Hf₂N (#58) / HSE12s / calculated band gap: 0.00 eV
KZn₂BO₃Cl₂ (#155) / DD-RSH-CAM / calculated band gap: 8.56 eV; vs expt.: optical gap 6.39 eV (UV absorption)
NbSiSb (#129) / BLYP / calculated band gap: 0.00 eV
Ag₂Bi₂O₂SSe (#99) / HSE06+D3(BJ) / calculated band gap: 1.24 eV
InAl₂BN₄ (#111), +3% isotropic strain within the (001) plane / TASK / calculated band gap: 2.68 eV
Sr₂PbS₄ (#11) / rev-vdW-DF2 / calculated band gap: 1.07 eV
KNaZn₃O₄ (#8) / DD-RSH-CAM / calculated band gap: 4.60 eV
AgCNS (#160) / r²SCAN / calculated band gap: 2.58 eV; vs expt.: AgCNS (C2/c): band gap 3.4 eV (powder, nanostructure, diffuse reflectance)
AgHg₂GaS₄ (#121), +2% isotropic strain within the (001) plane / mTASK / calculated band gap: 1.19 eV
InGaAl₄P₂Bi₄ (#8) / HSE / calculated band gap: 0.30 eV
TiSi₃C₄ (#160) / r²SCAN / calculated band gap: 1.34 eV
RaMg₂SeS₂ (#71) / HISS / calculated band gap: 3.31 eV